We ran DFT-PBEsol on SnInAg5Sb (Pmm2) (remark: doubtful) and found that its b is 6.175 angstrom and its longest Sn bond length in the first coordination shell is 3.152 angstrom.

We ran rev-vdW-DF2 on BSb (Fmm2) (remark: doubtful) and found that its b is 7.611 angstrom.

When α-GeSe (Pnma) is calculated with rev-vdW-DF2 (remark: doubtful), the b is 3.898 angstrom and the unit-cell edge length c is 4.372 angstrom. Experiment gives GeSe (Pnma) a = 10.82, b = 3.85, c = 4.4 Å (diffraction, on the paper's own axes).

When Hg3Se2Te (Imm2) is calculated with DFT-PBE (remark: doubtful), the b is 13.58 angstrom.

When KCrAs2O7 (C2) (-4.5% biaxial strain in the (001) plane) is calculated with DFT-PBEsol, the b is 8.003 angstrom.

We ran DFT-PBEsol on CuSn4 (Ccce) (-1.5% biaxial strain in the (010) plane) (remark: doubtful: the k-mesh, or the interpolation on it, may be too coarse) and found that its b is 11.91 angstrom, its density ρ is 7.835 g cm⁻³, its ⟨dNN⟩ is 2.735 angstrom, its smallest first-neighbour distance of copper is 2.735 angstrom, its longest Cu bond length in the first coordination shell is 2.749 angstrom and its lattice strain Δd/d0 of the (010) planes is 0.787 %.

When Sb2B3As5 (Fmm2) (under 0.5 GPa pressure) is calculated with rev-vdW-DF2, the b is 19.41 angstrom, the density ρ is 5.617 g cm⁻³, the ⟨dNN⟩ is 2.168 angstrom and the average nearest-neighbor distance at the 8-coordinate Sb site is 2.937 angstrom.

When InCuO (Cmme) is calculated with DFT-PBEsol (remark: doubtful), the b is 8.509 angstrom and the unit-cell edge length c is 4.037 angstrom.

We ran DFT (r2SCAN) on Ge2Si5C5 (Cm) and found that its b is 2.586 angstrom, its density ρ is 3.467 g cm⁻³, its ⟨dNN⟩ is 1.832 angstrom, its conventional-cell β is 109.0 degrees and its smallest first-neighbour distance of silicon is 1.818 angstrom.

When FeNaF3 (Cmcm) (without spin polarization) is calculated with DFT-PBEsol, the b is 9.745 angstrom, the unit-cell edge length c is 7.165 angstrom, the density ρ is 4.308 g cm⁻³ and the ⟨dNN⟩ is 2.011 angstrom. In experiments on FeNaF3 (Cmcm), a = 3.138, b = 10.209, c = 7.459 Å (on the paper's own axes).

We ran DFT-PBE on ferruccite (NaBF4) (Cmcm) (ε_biax = +2% in the (001) plane) (remark: doubtful) and found that its b is 6.440 angstrom. In experiments on NaBF4 (Cmcm), a = 6.842, b = 6.272, c = 6.795 Å (293 K, synchrotron powder XRD, on the paper's own axes).

We ran DFT (r2SCAN) on a sheet of PbO (remark: doubtful: two programs disagree under PBEsol) and found that its b is 3.612 angstrom and its average nearest-neighbor distance at the 3-coordinate Pb site is 2.308 angstrom.